1. ZrSiC2 [P3m1]: revTPSS m_e* 0.32 m₀
2. InSb4Te7 [P-3m1], -0.8% isotropic strain within the (0001) plane: r2SCAN+D3(BJ) lattice parameter a 4.253 Å, unit cell dimension c 24.37 Å, crystallographic density D_x 6.505 g/cm³, mean distance to the closest neighbouring atom 3.026 Å, min. Te–1NN distance 2.994 Å, maximum first-shell Te–neighbour separation r_max 3.168 Å
3. LiNbO3-type zinc metastannate, uniaxial strain ε = +3.6% along [1-100]: HSE06 hybrid DFT m_e* 0.23 m₀
4. NaAlGeSe4 [I-4], on the lattice of AgAlGeSe4: PET-OMAD-S (machine-learned potential) C44 11.45 GPa, ν_VRH 0.402, aggregate compressional wave velocity V_P 3.320 km/s, v_t (polycrystal) 1.346 km/s, Debye temperature from elastic wave velocities 156.6 K
5. TiCoPtAl [I-4m2]: EAM (force field) (remark: doubtful: it relaxed to a cell whose proportions differ from the given one's by over 8%) bulk modulus 176 GPa
6. TaMnAl2 [P4/mmm]: HSEsol (remark: doubtful: it relaxed to a cell whose proportions differ from the given one's by over 8%) calculated VBM–CBM gap 0.0 eV
7. MoCu [Pm-3m]: r2SCAN meta-GGA formation enthalpy 0.5 eV atom⁻¹
8. BeHg3SeTe3 [Amm2], at p = 2 GPa: B3PW91 calculated VBM–CBM gap 1.0 eV
9. NbMoW5 [Cm]: MACE-MPA-0 (machine-learned potential) Voigt–Reuss–Hill shear modulus 135.7 GPa, Young's modulus E in the Hill approximation 359.4 GPa, C11 513.7 GPa, C12 247.5 GPa, C13 264.2 GPa, C33 500.3 GPa
10. GeCu2O4 [C2/c], -1.5% biaxial strain parallel to (110), zero out-of-plane strain: MACE-MPA-0 (machine-learned potential) (remark: doubtful: it relaxed to a cell whose proportions differ from the given one's by over 8%) strain energy E_s 3.272 meV/atom, average of the two in-plane principal stresses (tension taken as positive) -2.878 GPa
11. CaTl2CdF6 [P4/mmm], at p = 3 GPa: DFT (PBEsol) calculated lowest direct bandgap 4.026 eV
12. RhSn [Pnma], -1.2% biaxial strain in the (100) plane: r2SCAN meta-GGA maximum first-shell Rh–neighbour separation r_max 2.988 Å, strain component in the direction normal to (100) 1.196 %
13. BaZrTiO5 [C2/c]: DFT (PBEsol) calculated VBM–CBM gap 3.5 eV
14. Cr7Ga [I4/mmm]: BLYP (remark: doubtful) total magnetic moment per atom 0.3 μB/atom
15. Zr2PdMn3Al2 [P3m1], spins ferromagnetic: r2SCAN meta-GGA V/N 17 Å3/atom
16. Yb2CN2Cl2 [C2/m]: DFT (PBEsol) (remark: without LO-TO splitting) highest optical phonon frequency at Γ 2077 cm⁻¹
17. GeHgS2 [P3m1]: HSE12 calculated VBM–CBM gap 0.0 eV
18. CsB3S5 [P1], uniaxial strain ε = +3% along [100]: r2SCAN meta-GGA m_e* 1.16 m₀
19. disilicon dinitride oxide (Si2N2O) [Cmc21], +2.4% shear, axes [100] and [010]: r2SCAN meta-GGA reciprocal of the direction-averaged inverse hole effective mass 2.379 m₀, strain energy E_s 1.708 meV/atom, shear component of the stress tensor 1.911 GPa
20. NbSn2SSe5 [P3m1]: rev-vdW-DF2 crystallographic density D_x 5.790 g/cm³, mean distance to the closest neighbouring atom 2.666 Å, lattice parameter a 3.709 Å, ⟨d⟩ from the Nb site to its 6 NNs 2.655 Å
21. HP-clinoenstatite magnesium metasilicate, +2% isotropic strain within the (100) plane: DFT (PBEsol) V/N 10 Å3/atom; vs measured: unstrained MgSiO3 (Pbca): volume 10.39 Å³/atom (diffraction)
22. Ga5Al2As3Sb4 [R3m]: PET-OMAD-S (machine-learned potential) V/N 26 Å3/atom
23. C3I3N3 [R-3c], at p = 3 GPa: r2SCAN+rVV10 m_e* 0.88 m₀
24. MgBi2N [P63/mmc]: r2SCAN meta-GGA V/N 22 Å3/atom
25. C3H5AuFAs [P21/m]: r2SCAN+D3(BJ) V/N 10 Å3/atom
26. KrF3 [P21/c], at 1.5 GPa: r2SCAN+D3(BJ) frequency of the lowest Γ-point optical mode (negative values denote imaginary frequencies) 41.21 cm⁻¹
27. antimony sulfide (Sb2S3), two-dimensional crystal, uniaxially strained by -1.6% along a shortest lattice vector: r2SCAN meta-GGA lattice parameter a 3.745 Å, lattice constant b 11.49 Å, mean distance to the closest neighbouring atom 2.481 Å, thickness excluding van der Waals radii 4.779 Å, min. S–1NN distance 2.426 Å, maximum first-shell S–neighbour separation r_max 2.654 Å
28. Cu3Fe2Co [Pm]: PET-OMat-S (machine-learned potential) V/N 12 Å3/atom
29. NaTaS3 [Pnma], at p = 3 GPa: HSE06 hybrid DFT calculated lowest direct bandgap 0.303 eV
30. VNiSi3 [P2/m]: MACE-MPA-0 (machine-learned potential) (remark: without LO-TO splitting) highest optical phonon frequency at Γ 433 cm⁻¹
31. nickel trialuminide (NiAl3) [Pmmm], -1.6% isotropic strain within the (001) plane: PET-OMAD-S (machine-learned potential) V/N 14 Å3/atom
32. Cd5ZnS2Te4 [P3m1]: r2SCANh calculated lowest direct bandgap 1.132 eV